Calculated properties

Within PET-OMAD-S (machine-learned potential), Ga5AlN6 (space group Cm) (+2.4% biaxial strain in the (001) plane, other dimensions held) is found to have an energy relative to the unstrained cell of 17.63 meV/atom and a mean in-plane stress, positive in tension of 9.870 GPa. Li5PO (space group F-43m) was studied in DFT-PBEsol, where its lowest optical phonon at the zone centre (negative if imaginary) equals -195.3 cm⁻¹. B1 MgSe was studied in PBE+D4, where its volume equals 20.6 Å³ per atom. Within PBE+U, orthorhombic EuOs2Si2 (space group Fddd, orthorhombic) is found to have a volume of 19.5 Å³ per atom. Measurements on unstrained TiO2 (anatase, I41/amd) find a smallest direct gap of 3.98 eV (experiment quoted from earlier work). TiO2 (space group P42/nmc) (on the lattice of HfO2) was studied in revPBE, where its computed smallest direct gap equals 2.150 eV. Within DFT-r2SCAN, monoclinic MgCdZnO3 (space group P21, monoclinic) (-1.5% biaxial strain in the (001) plane) (remark: doubtful) is found to have a hole mass (harmonic mean over directions) of 0.878 m_e. triclinic TiSn2HfO8 (space group P-1, triclinic) was studied in DFT-PBEsol, where its transverse speed of sound in a polycrystal equals 3.720 km/s and its elastic Debye temperature equals 543.5 K. monoclinic Hf2ZrTiO8 (space group P2, monoclinic) (-1% biaxial strain in the (001) plane) was studied in DFT-PBEsol, where its volume equals 13.2 Å³ per atom. In experiments on unstrained HfPtSi (Pnma), the volume is 15.91 Å³/atom (diffraction). orthorhombic HfPtSi (space group Pnma, orthorhombic) (+3% uniaxial strain along [001]) was studied in DFT-PBEsol, where its volume equals 16.0 Å³ per atom. trigonal GaAl2P3 (space group P3m1, trigonal) was studied in GFN1-xTB (tight binding) (remark: without LO-TO splitting), where its highest zone-center phonon equals 390 cm⁻¹. As measured, H2CoO2 (P-3m1) has a formation enthalpy of -541.8 kJ/mol (298 K). Within rev-vdW-DF2, H2CoO2 (space group P-3m1) is found to have a formation energy of -0.86 eV per atom. In the lab, AgInSe2 (I-42d) shows a band gap of 1.18 eV. chalcopyrite AgInSe2 was studied in RPBE+D3 (remark: doubtful: the gap is so narrow that the bands may be crossed or inverted), where its computed smallest direct gap equals 0.109 eV. Within DFT-r2SCAN, Hf2V2WMo (space group C2/m) is found to have a density of states within about 0.2 eV of the Fermi level of 1.101 states/eV per atom. tetragonal Rb2CaH4 (space group I4/mmm, tetragonal) (-3% biaxial strain in the (110) plane, other dimensions held) was studied in WC, where its electron effective mass equals 0.70 electron masses. monoclinic HfPtS2Se2 (space group Pm, monoclinic) (+6.75% shear strain between [010] and [100]) was studied in PBE+D3(BJ), where its mean distance to the nearest neighbour equals 2.475 Å, its shortest distance from Se to its first shell of neighbours equals 2.527 Å and its longest distance from Se to its first shell of neighbours equals 2.727 Å. Within PET-MAD-S 1.6 (machine-learned potential), ZnSiN2 (space group P-6m2) is found to have an elastic constant C11 of 283.3 GPa, an elastic constant C12 of 327.8 GPa, an elastic constant C13 of 13.83 GPa, an elastic constant C33 of 102.1 GPa and an elastic constant C44 of 5.69 GPa. tetragonal Pb3SnSTe3 (space group P4/mmm, tetragonal) was studied in SevenNet-l3i5 (machine-learned potential), where its lowest optical phonon at the zone centre (negative if imaginary) equals -82.29 cm⁻¹. GeSnO2 (space group P4mm) was studied in rev-vdW-DF2, where its electron effective mass equals 0.29 electron masses. cubic Mn4N (space group Pm-3m, cubic) was studied in DFT-PBEsol (remark: doubtful), where its density of states within about 0.2 eV of the Fermi level equals 0.964 states/eV per atom, its spin polarisation near the Fermi level equals 59.02 %, its shear modulus (Hill average) equals 168.9 GPa, its Young's modulus (Hill average) equals 414.8 GPa, its elastic constant C11 equals 555.6 GPa and its elastic constant C12 equals 103.4 GPa. Within DFT-PBEsol, monoclinic In3Ga2AlSb6 (space group Cm, monoclinic) (+1.5% biaxial strain in the (001) plane, other dimensions held) is found to have a mean distance to the nearest neighbour of 2.731 Å, a shortest distance from Al to its first shell of neighbours of 2.684 Å and a longest distance from Al to its first shell of neighbours of 2.738 Å. orthorhombic HfGeSi2O8 (space group Pmmm, orthorhombic) was studied in DFT-PBE, where its electron effective mass equals 0.45 electron masses. Within DFT-PBEsol, monoclinic PdCo5Al6 (space group C2/m, monoclinic) is found to have a volume of 11.8 Å³ per atom. Within SCAN, hexagonal BaSnGe3O9 (space group P-6c2, hexagonal) is found to have an electron effective mass of 0.38 electron masses. A freestanding sheet of InGaTe2 was studied in HSE06@PBE, where its computed smallest direct gap equals 1.847 eV. Within DFT-PBEsol, Si4GeCSn2 (space group Pm) (remark: without LO-TO splitting) is found to have a highest zone-center phonon of 628 cm⁻¹. tetragonal Co3Pt2Ni3 (space group P-4m2, tetragonal) (-2% biaxial strain in the (001) plane) was studied in DFT-PBEsol (remark: doubtful), where its energy relative to the unstrained cell equals 9.265 meV/atom. Within Tersoff (force field), Ge9Si7 (space group P3m1) (+1.5% biaxial strain in the (10-10) plane) is found to have a volume of 21.9 Å³ per atom. Janus PtSSe (space group P3m1, trigonal) (P3m1 order with 50% unlike pairs) was studied in r2SCAN+D3(BJ) (remark: doubtful), where its density of states within about 0.4 eV of the Fermi level equals 0.146 states/eV per atom. When unstrained BN (F-43m) is measured, the volume is 5.91 Å³/atom (diffraction). wurtzite BN (+1.6% biaxial strain in the (10-10) plane) was studied in r2SCAN+D3(BJ)-ATM, where its volume equals 6.0 Å³ per atom. HgZn3S4 (space group P-4m2) (+2.4% biaxial strain in the (001) plane) was studied in PBE+D3(BJ) (remark: without LO-TO splitting), where its highest zone-center phonon equals 316 cm⁻¹. Within DFT (LDA), a sheet of Ti3Se4Te2 is found to have a density of states within about 0.2 eV of the Fermi level of 0.394 states/eV per atom. Within SevenNet-0 (machine-learned potential), tetragonal Mg2ZrTiO6 (space group P4mm, tetragonal) (remark: without LO-TO splitting) is found to have a highest zone-center phonon of 829 cm⁻¹.